Calculated properties

When orthorhombic intermetallic FeIr₅ [Cmmm, no. 65] is calculated with DFT (r2SCAN), the volume is 14 Å³/atom. We ran DFT (r2SCAN) on orthorhombic Zr₄BN₃ [Cmmm, no. 65] and found that its volume is 13 Å³/atom. When orthorhombic tantalum rhodium germanide (Ta₂Rh₅Ge) [Pbam, no. 55] is calculated with revTPSS, the volume is 14 Å³/atom. When cubic copper cadmium oxide (Cu₆CdO₈) [Fm-3m, no. 225] is calculated with DFT (r2SCAN), the volume is 13 Å³/atom. When Sc15W16SbN48 [R3] is calculated with r2SCANh, the volume is 12 Å³/atom. When orthorhombic silver zinc indium sulfide (Ag₂ZnIn₂S₅) [C222₁, no. 20] is calculated with DFT (r2SCAN), the volume is 23 Å³/atom. When orthorhombic intermetallic ZrNiIr [Imma, no. 74] is calculated with DFT (r2SCAN), the volume is 15 Å³/atom. When monoclinic copper mercury indium sulfide (Cu₂HgIn₂S₅) [Cm, no. 8] is calculated with DFT (r2SCAN), the volume is 22 Å³/atom. We ran DFT (r2SCAN) on trigonal sodium zinc fluoride (NaZn₂F₆) [P-31m, no. 162] and found that its volume is 13 Å³/atom. We ran DFT (r2SCAN) on Ti₂GaC MAX phase [P6₃/mmc, no. 194] and found that its volume is 14 Å³/atom. When rock-salt CdS [Fm-3m] is calculated with r2SCAN+rVV10, the volume is 20 Å³/atom. In the lab, CdS (F-43m) shows a volume of 24.81 Å³/atom (diffraction). When triclinic Y₃₆Mo₅TeO₇₂ [P-1, no. 2] is calculated with DFT (r2SCAN), the volume is 13 Å³/atom.